DFT results

Calculations on pyrite-type SiP2 in Pa-3 with TM yield a ΔEf of -0.2 eV atom⁻¹.
Calculations on Hf4C3Se in Cmmm with rSCAN (remark: doubtful: it includes the strain energy of another functional's geometry) yield a ΔEf of -1.1 eV atom⁻¹.
Calculations on CuAg2NiO4 in P2/m ((001) in-plane biaxial strain of +1%) with r²SCAN (remark: doubtful) yield an electronic density of states near the Fermi level (within about 0.2 eV) of 0.290 states/eV per atom, a spin polarization ratio near the Fermi energy of 5.88 % and an E(ε) − E(0) of 1.717 meV per atom.
With PBEsol+DMFT, we obtain for Cu3Co2Zr3 in P-62m (-1.5% [0001] uniaxial strain) a largest local d moment surviving at long times in the paramagnet of 0.138 Bohr magnetons, an instantaneous d-shell moment (maximum over sites) of 1.410 Bohr magnetons and a QP mass enhancement of 1.114.
With MS2, we obtain for Sn7Ir3 in Im-3m (remark: doubtful: it includes the strain energy of another functional's geometry) a ΔEf of -0.3 eV atom⁻¹.
With GGA-PBEsol, we obtain for PdK2H6 in Fm-3m a static k value of 6.
Calculations on Mo3W4 in R-3m (+2.4% equibiaxial strain in (0001), other strain components zero) with HSE yield a calculated E_gap of 0.0 eV.
With HSE, we obtain for PtLi2Sr in Cmcm a Debye temperature derived from elastic moduli of 203.9 K.
Calculations on BiAlCa2O6 in R3 with GGA-PBEsol yield a calculated Eg (direct) of 1.783 eV.
With SCAN+rVV10, we obtain for Hf2S (dihafnium sulfide) in P6_3/mmc (-2.4% [1-100] uniaxial strain) (remark: doubtful) an electronic density of states near the Fermi level (within about 0.2 eV) of 0.462 states/eV per atom.
Calculations on InPtCoMg in P4/mmm with vdW-DF-cx yield a calculated E_gap of 0.0 eV.
Calculations on CrAsS4 in C2/m (C2 starting geometry) with HSE (remark: doubtful: it includes the strain energy of another functional's geometry) yield a ΔE relative to C2/m (form 1) of -0.090 meV per atom.
With N12, we obtain for B20 CrGe in P213 (+0.75% uniaxial strain along [111]) an electronic density of states near the Fermi level (within about 0.2 eV) of 1.063 states/eV per atom, a spin polarization ratio near the Fermi energy of 26.43 % and a largest local magnetic moment (spin contribution) of 0.743 Bohr magnetons.
With PET-OMAD-S+D3(BJ) (machine-learned potential), we obtain for Sb2S2Se in R3m (remark: without LO-TO splitting) a highest-frequency Γ mode without LO–TO splitting of 268 cm^-1.
Calculations on InTaO4 (indium tantalate) in Cmcm with r²SCAN yield an arithmetic mean of the Voigt and Reuss shear moduli of 37.62 GPa, a Hill Young's modulus EH of 96.90 GPa, a ν_VRH of 0.288, a longitudinal sound velocity vl (polycrystalline) of 4.331 km/s and a transverse elastic wave velocity in the polycrystal of 2.364 km/s.
Calculations on ordered Cd0.75Hg0.25S in R3m ((11-20) in-plane biaxial strain of +2%) with r²SCAN yield a calculated E_gap of 0.7 eV.
Calculations on HgEu in Pm-3m with HSE12s yield a mean atomic volume of 32 Å3/atom. In experiments on it, the volume is 29.21 Å³/atom (diffraction).
Calculations on CdPt2Sc in P4/mmm with GGA-PBEsol (remark: without LO-TO splitting) yield a highest-frequency Γ mode without LO–TO splitting of 232 cm^-1.
Calculations on a sheet of NpSeO5 with GGA-PBEsol yield a ΔEf of -1.8 eV atom⁻¹.
With HSE, we obtain for orthorhombic antiperovskite Sr3SiO (applied [100]–[010] shear of +0.75%) a calculated E_gap of 0.8 eV. In experiments on Sr3SiO (Pnma), the optical gap is 0.84 eV (from a Tauc plot for a direct gap, at room temperature, by diffuse reflectance, on a pressed powder).
With optB88-vdW, we obtain for PdAuSc in P4/mmm an electronic density of states near the Fermi level (within about 0.2 eV) of 0.573 states/eV per atom.
Calculations on RuCs4O4 in C2/m with r²SCAN yield an effective mass of electrons of 3.66 m_0.
Calculations on Sn2Pt4LuLa3 in Amm2 with SOGGA yield an electronic density of states near the Fermi level (within about 0.2 eV) of 0.547 states/eV per atom.
With r²SCAN, we obtain for Co4Ba4SiGe3 in I4mm a lattice parameter a of 5.650 angstrom, a c-axis length of 20.27 angstrom, a density of 5.293 g cm⁻³, a mean distance to the closest neighbouring atom of 2.620 angstrom, a minimum first-shell coordination distance d_min of Ge of 2.328 angstrom and a maximum first-shell bond length around germanium of 2.329 angstrom.
Calculations on SnAlNi in F-43m (using the NiAlGe cell parameters) with HSE yield a magnetic moment per atom of 0.0 Bohr magnetons per atom.
With GGA-PBEsol, we obtain for Ba2CoUO6 in Fm-3m (remark: doubtful) an electronic density of states near the Fermi level (within about 0.2 eV) of 0.556 states/eV per atom and a spin polarization ratio near the Fermi energy of -97.44 %.
Calculations on Bi2RhIrBa2F2 in P-4m2 with PET-MAD-S 1.6 (machine-learned potential) (remark: without LO-TO splitting) yield a highest-frequency Γ mode without LO–TO splitting of 237 cm^-1.
Calculations on C22H12O2 in P1 with r2SCAN+D3(BJ) yield a mean atomic volume of 10 Å3/atom.
With PBEsol+D3(BJ), we obtain for SnCdNaKS4 in C2 (remark: doubtful: it includes the strain energy of another functional's geometry) an energy measured from that of the I-4 ordering with an unlike-pair fraction of 100% of 43.02 meV per atom.
Calculations on Zn6PtNiRh4 in I4/mmm with MACE-MPA-0 (machine-learned potential) yield a second-order elastic constant C44 of 91.84 GPa, a ν_VRH of 0.325, a longitudinal sound velocity vl (polycrystalline) of 4.738 km/s, a transverse elastic wave velocity in the polycrystal of 2.413 km/s and a Debye temperature derived from elastic moduli of 336.4 K.
With r²SCAN, we obtain for Ru2CoAgAl6 in Amm2 (at 10 GPa) a mean atomic volume of 13 Å3/atom.
Calculations on Au4Ga4Se7Te in P3m1 with rev-vdW-DF2 yield a mean atomic volume of 26 Å3/atom.